## MoTa2 (Fmmm, orthorhombic)
EAM (force field) results
volume per atom: 17.1 Å³/atom

## BPO4 (I-4), at 15 GPa
GGA-PBE results
volume per atom: 9.0 Å³/atom
lab value: BPO4 (P3121) at ambient pressure: volume 9.48 Å³/atom (diffraction)

## Hf3O8Sn (Amm2, orthorhombic)
SevenNet-0 (machine-learned potential) results
volume per atom: 11.5 Å³/atom

## Ti4In2CO (P-3m1)
GGA-PBEsol results
volume per atom: 14.3 Å³/atom

## NbO10Ta3 (Pmm2, orthorhombic), +1.5% axial strain in the [001] direction
GGA-PBE results
volume per atom: 12.8 Å³/atom

## D03-ordered triiron aluminide
GGA-PBEsol results
volume per atom: 11.3 Å³/atom

## Co2Pd (Cmcm, orthorhombic), spin-restricted
GGA-PBE results
volume per atom: 12.2 Å³/atom

## KLaO6TiZr (P2/m, monoclinic)
MACE-MPA-0 (machine-learned potential) results
volume per atom: 13.3 Å³/atom

## CdGeIn2O6 (P-6m2, hexagonal)
LDA results
volume per atom: 12.7 Å³/atom

## L10 NiCu (P4/mmm)
SevenNet-l3i5 (machine-learned potential) results
volume per atom: 11.2 Å³/atom

## C2NbTa (P-6m2, hexagonal), (0001) biaxial strain, ε = +0.8%
GGA-PBE results
volume per atom: 13.4 Å³/atom

## Pb2SnTiO6 (P4/mmm)
GGA-PBE results
volume per atom: 13.2 Å³/atom

## GeO8Si3 (Cmmm, orthorhombic), (001) biaxial strain, ε = -0.8%
GGA-PBEsol results
volume per atom: 8.1 Å³/atom

## InN3Sc2 (P-3m1, trigonal)
LDA results
volume per atom: 11.4 Å³/atom

## InBNP (P3m1)
rSCAN results
volume per atom: 13.8 Å³/atom

## O6PbSnSrTi (P42/mmc, tetragonal)
MACE-MPA-0 (machine-learned potential) results
volume per atom: 13.1 Å³/atom